Calculated properties

1. tetragonal Hg₅SSe₄ (No. 119): PET-OMAD-S (machine-learned potential) lowest ω_opt(Γ) (< 0 if imaginary) 13.26 cm^-1
2. orthorhombic TiTaCoAl (No. 47): PBE DOS near EF (about ±0.2 eV) 1.036 states/eV per atom, average band velocity magnitude at EF 3.341 10⁵ m/s
3. monoclinic YSc₄InN₆ (No. 8), [010], [001] shear strain component = +2.4%: PET-OMat-S (machine-learned potential) total energy per atom referenced to zero strain 2.769 meV/atom, shearing stress 2.983 GPa
4. rhombohedral Li₇NbO₆ (No. 146), -2% (0001) biaxial strain: PBEsol hole effective mass mh* harmonically averaged over directions 1.210 m_0, total energy per atom referenced to zero strain 4.261 meV/atom, half-trace of the in-plane stress tensor (compression negative) -3.867 GPa
5. tetragonal Gd₂PtAl₁₂ (No. 125): PBE+U average volume per atom 19 Å³ per atom
6. trigonal Mo₂S₃Te (No. 164): rev-vdW-DF2 (remark: doubtful: it includes the strain energy of another functional's geometry) formation energy -0.7 eV per atom
7. orthorhombic PbO (No. 31), at the lattice parameters of SnO: LDA CBM effective mass 0.24 m_0
8. CuGaOS (P3m1): PBE average volume per atom 16 Å³ per atom
9. orthorhombic SnSiO₄ (No. 47): HSE06@PBE calculated Eg (direct) 3.730 eV
10. CsCl-type KI: r2SCAN average volume per atom 40 Å³ per atom [measured: KI (Fm-3m): volume = 44.09 Å³/atom (diffraction)]
11. In4SbP3 (P-43m), on the lattice of In4SbAs3: r2SCAN+D3(BJ)-ATM longitudinal sound speed in the polycrystalline material 4.141 km/s, speed of sound (shear waves, polycrystal) 2.459 km/s, θD from elastic constants 261.6 K
12. cubic Si (No. 206): PBEsol speed of sound (shear waves, polycrystal) 4.836 km/s, θD from elastic constants 608.0 K [measured: Debye temperature = 517 K (polycrystal, calorimetric, low-temperature heat capacity); Si (cubic, Fd-3m): transverse speed of sound = 5.344 km/s (0 K)]
13. trigonal CdHgZnS₃ (No. 156): PET-OMat-S+D3(BJ) (machine-learned potential) average volume per atom 23 Å³ per atom
14. trigonal MgZnO₂ (No. 156), [0001] axis strained uniaxially by -3%: HSE06@PBE calculated band gap 3.5 eV [measured: Mg0.5Zn0.5O (alloy): band gap = 4.5 eV (film, metastable solid solution)]
15. TiNbS3Se (P3m1): optB88-vdW formation energy -1.2 eV per atom
16. orthorhombic PbZrO₃ (No. 62), uniaxial ε_[010] = +3%, ε⊥ = 0: PBEsol (remark: doubtful) hole effective mass mh* harmonically averaged over directions 0.790 m_0